Fe2Pt3 (space group R-3m, #166), (0001) plane strained biaxially by -0.5% / SevenNet-0 (machine-learned potential) / V/N 13.6 Å³ per atom
Sc2InAlN4 (space group Cmmm, #65) / LAK / V/N 11.2 Å³ per atom
Mg4As2S (space group P-6m2, #187), P-6m2 configuration, 100% heteroatomic pairs / PET-OMat-S (machine-learned potential) / V/N 26.7 Å³ per atom
TlNiTi3O8 (space group Cm) / r2SCAN / total magnetic moment per atom 0.00 Bohr magnetons per atom
MgZnO2 (space group R-3m, #166) / HSE06@PBE / calculated minimum direct band gap 4.555 eV [lab value: MgZnO2 (alloy, P63mc): band gap = 4.5 eV (film)]
TaPI (space group P-6m2, #187) / r²SCAN+D3(BJ) / a-axis lattice constant 3.636 Å / c-axis lattice parameter 24.31 Å / density ρ 8.085 g cm⁻³ / average nearest-neighbor distance 2.621 Å
ScAlN2 (space group Pna2_1, #33), (100) plane strained biaxially by -1.5% / PBEsol (remark: doubtful) / hole conductivity effective mass (directional harmonic mean) 0.707 m_e
VOSe (space group Pmn2_1, #31) / PBEsol / a-axis lattice constant 3.101 Å / b-axis lattice constant 5.445 Å / c-axis lattice parameter 5.163 Å / density ρ 5.558 g cm⁻³ / average nearest-neighbor distance 2.059 Å
α-GaN / PBE / E_form -0.62 eV per atom [lab value: formation enthalpy = -130 kJ/mol (a quantity whose measured values have been debated)]
cubic BaZrO3 (space group Pm-3m), started as R3m / PBEsol / density ρ 6.240 g cm⁻³ / average nearest-neighbor distance 2.269 Å / a-axis lattice constant 4.191 Å / minimum pair distance r_min around Zr sites 2.095 Å [lab value: density = 6.232 g/cm³ (perovskite type, X-ray cell volume), a = 4.19 Å]
IrRh (space group P4/mmm, #123), (001) plane strained biaxially by -0.75% / PBE / density of electronic states g(E) within roughly 0.2 eV on either side of the Fermi level 1.162 states/eV per atom / mean Fermi speed 5.917 10⁵ m/s / strain energy per atom 2.891 meV/atom / average in-plane stress (tensile positive) -4.263 GPa
Li4AlGa3O8 (space group P1, #1), (001) plane strained biaxially by +1.2% / PBEsol / V/N 10.8 Å³ per atom
ZrScPb2 (space group Pmmm, #47) / LDA / V/N 22.6 Å³ per atom
GeSe, sheet, uniaxial ε = +1.5% along the shortest lattice translation / PBEsol / a-axis lattice constant 4.003 Å / b-axis lattice constant 4.025 Å / average nearest-neighbor distance 2.496 Å / vertical height h between the lowest and highest atoms 2.639 Å / shortest Se–X distance (X in the first shell) 2.496 Å / first-shell Se bond distance (max.) 2.684 Å
Sr2HfTiO6 (space group Amm2, #38), (001) plane strained biaxially by -1.5% / r2SCAN (remark: doubtful) / shortest Ti–X distance (X in the first shell) 1.848 Å
SnGe2O6 (space group C2, #5) / PBEsol / a-axis lattice constant 9.093 Å / b-axis lattice constant 4.937 Å / c-axis lattice parameter 5.880 Å / density ρ 4.529 g cm⁻³ / average nearest-neighbor distance 1.788 Å / interaxial angle β in the conventional cell 90.15 degrees
Sn3Ge3N8 (space group R3, #146) / PBEsol / a-axis lattice constant 10.06 Å / c-axis lattice parameter 6.249 Å / density ρ 6.239 g cm⁻³ / average nearest-neighbor distance 1.895 Å
MoSn2S6 (space group C2/m, #12), (001) plane strained biaxially by -1.2% / HSE06 / total magnetic moment per atom 0.22 Bohr magnetons per atom
Ta3W2Ru5 (space group P2/m, #10), (001) plane strained biaxially by -1% / r2SCAN / density of electronic states g(E) within roughly 0.2 eV on either side of the Fermi level 0.598 states/eV per atom
beta-GaAlO3 (space group C2/m, #12), (010) plane strained biaxially by +1.2% / HSE06@PBE / calculated band gap Eg 4.59 eV [lab value: GaAlO3 (alloy, R-3c): band gap = 6.45 eV (film, XPS energy-loss onset)]
LiCr2IO6 (space group P-31m, #162) / r2SCAN / largest local spin magnetic moment μ_spin 2.770 μ_B
Na4BaS2Cl2 (space group P4/mmm) / PET-MAD-S 1.6 (machine-learned potential) / lowest optical phonon frequency at Γ (imaginary shown as negative) 13.61 cm^-1
TaNi3GeSi3 (space group Pm, #6) / r2SCAN / calculated band gap Eg 0.00 eV
Ga2MnSi (space group Fm-3m, #225), constrained to the Ni2MnSi lattice / LDA / calculated band gap Eg 0.00 eV
AgY (space group Pm-3m) / PBEsol (remark: without LO-TO splitting) / highest Γ-point phonon frequency 124 cm^-1
Cd2SnMgO4 (space group P4mm, #99), at 10 GPa / PET-MAD-S 1.6 (machine-learned potential) / V/N 12.7 Å³ per atom
EuPt3 (space group Fm-3m, #225) / PBEsol / V/N 17.8 Å³ per atom
LuSnPBr (space group R3m, #160) / vdW-DF-cx / density of electronic states g(E) within roughly 0.2 eV on either side of the Fermi level 0.599 states/eV per atom / mean Fermi speed 2.402 10⁵ m/s
GeSi5N8 (space group Pm), -1.2% biaxial strain in the (100) plane / PBEsol / calculated band gap Eg 4.12 eV
HfSi2N4 (space group P2_1/m, #11), constrained to the GeSi2N4 lattice / PBE0@PBE / calculated band gap Eg 4.42 eV
NbMo2CrN4 (space group P2/m, #10), (100) plane strained biaxially by +1.5% / AM05 / total magnetic moment per atom 0.05 Bohr magnetons per atom
PbZn2PAs (space group P4mm, #99) / PBE / E_form -0.03 eV per atom